[r2SCAN meta-GGA] ordered Hf0.375Ti0.625Si in Pmm2, under 10 GPa: longest Hf bond length in the first coordination shell = 2.826 Å, dilatation ΔV/V = -8.487 %
[r2SCAN meta-GGA] RuNiGe2 in P2_1, (010) biaxial strain, ε_∥ = +1.5%, ε_⊥ = 0: DOS(E_F) = 0.137 states/eV per atom
[PET-OMat-S+D3(BJ) (machine-learned potential)] CaMg2As2 in P-3m1: volume = 22.6 Å^3/atom [experimental value: volume = 23.26 Å³/atom (diffraction)]
[DFT (PBE)] NbAlN2 in P3m1, on the lattice of NbVN2: near-Fermi-level density of states (DOS, window half-width ≈ 0.2 eV) = 0.519 states/eV per atom, average electron speed at the Fermi level = 2.878 10⁵ m/s, polarization-averaged intraband plasma energy = 3.327 eV, ω_p (basal plane) = 3.349 eV, Drude plasma frequency for light polarized along c = 3.283 eV, orientationally averaged ρλ figure of merit = 14.33 10⁻¹⁶ Ω m²
[DFT (PBE)] Sr2TiPbO6 in I4/m (remark: doubtful): calculated min. direct gap = 1.610 eV
[DFT (PBE)] ordered Ga0.5Al0.5Sb in Ima2 (remark: doubtful: the gap is so narrow that the bands may be inverted): reciprocal of the direction-averaged inverse hole effective mass = 0.051 m0
[PET-MAD-S 1.6 (machine-learned potential)] ordered Na0.8Li0.2Br in I4/mmm, -0.5% [001] uniaxial strain: volume = 25.2 Å^3/atom
[DFT (PBE)] R8 Ge in R-3, (0001) biaxial strain, ε = +2% (remark: doubtful): near-Fermi-level density of states (DOS, window half-width ≈ 0.2 eV) = 0.149 states/eV per atom